Computed values

Ge5Si11 (P1)
functional: DFT-HSE06
electronic permittivity: 12.0
refractive index: 3.46
birefringence: 0.004
reflectance below the gap: 0.305
electronic polarisability: 62.7 Å³ per formula unit

Sc2TeS2 (Immm)
functional: r2SCAN+rVV10
highest mode slope: 8.3 cm-1/GPa
highest mode Gruneisen parameter: 1.34
least Gruneisen parameter of modes from 50 cm-1: -0.4
bulk modulus: 54 GPa

Be$_{2}$RbPH$_{2}$ (Cmcm), at 300 K
functional: DFT-r2SCAN
median speed (heat carriers along the best direction): 3.9 km/s
median lifetime (heat carriers along the best direction): 2.5 ps

CdIn4I6 (P4/mnc)
functional: r2SCAN+rVV10
rms displacement along one axis at 298 K (Cd): 0.160 Å
rms displacement along one axis at 298 K (In): 0.223 Å
rms displacement along one axis at 298 K (I): 0.147 Å

BTe (R-3m)
functional: HSE06 with spin–orbit coupling
undoped Seebeck coefficient with scattering by density of states (900 K): 616 μV/K

stannite-type copper zinc tin sulphide
functional: DFT-r2SCAN
mean linear thermal expansion (1000 K): 10.8 ppm/K
mean linear thermal expansion (1300 K): 10.9 ppm/K

Al$_{2}$InAs$_{3}$ (Cc)
functional: r2SCAN+rVV10
highest phonon frequency: 384 cm-1
highest longitudinal phonon frequency at gamma: 384 cm-1
mean phonon frequency: 209 cm-1
Debye temperature of the mean phonon frequency: 401 K
widest phonon gap: 98 cm-1
zero point energy: 38.9 meV/atom

3R-WS2 (R3m)
functional: r2SCAN and r2SCAN+rVV10
static dielectric constant: 10.7

Ir$_{3}$Sr$_{2}$O$_{8}$ (C2/m)
functional: PBEsol+U
electronic permittivity: 10.2
ionic permittivity: 4.57
refractive index: 3.20
birefringence: 1.628
reflectance below the gap: 0.274
electronic polarisability: 32.4 Å³ per formula unit

BiNiSe (P213)
functional: DFT-r2SCAN
rms displacement along one axis at 0 K (Bi): 0.032 Å
rms displacement along one axis at 0 K (Ni): 0.044 Å
rms displacement along one axis at 0 K (Se): 0.040 Å

Pt$_{2}$NiSe$_{6}$ (C2/m), at 300 K
functional: r2SCAN+rVV10
frequency below which heat is carried (50%): 51 cm-1
frequency below which heat is carried (90%): 100 cm-1

AgAlSiTe4 (I-4)
functional: HSE06 with spin–orbit coupling
undoped conductivity over relaxation time (900 K): 0.00029 ×10¹⁸ per Ω m s

lithium iodide (LiI) (Fm-3m)
functional: r2SCAN+rVV10
remark: without LO-TO splitting
highest zone-center phonon frequency: 145 cm-1
measured: LiI (Fm-3m): highest zone-centre phonon 144 cm⁻¹ (film, far-infrared transmission)

SnB4O7 (Pmn21)
functional: DFT-r2SCAN
vibrational free energy (50 K): 118 meV/atom
vibrational free energy (100 K): 117 meV/atom
vibrational free energy (200 K): 112 meV/atom
vibrational free energy (298 K): 104 meV/atom
vibrational free energy (600 K): 51 meV/atom
vibrational free energy (1000 K): -66 meV/atom

ZrPN3 (C2/c), electrons
functional: r2SCAN with spin–orbit coupling
Seebeck coefficient at 900 K (doping 1e+18 per cm³): -709 μV/K
Seebeck coefficient at 900 K (doping 1e+19 per cm³): -511 μV/K
Seebeck coefficient at 900 K (doping 1e+20 per cm³): -313 μV/K
Seebeck coefficient at 900 K (doping 1e+21 per cm³): -121 μV/K

Ge$_{2}$O$_{3}$ (R-3)
functional: r2SCAN+rVV10
volume: 13.2 Å³/atom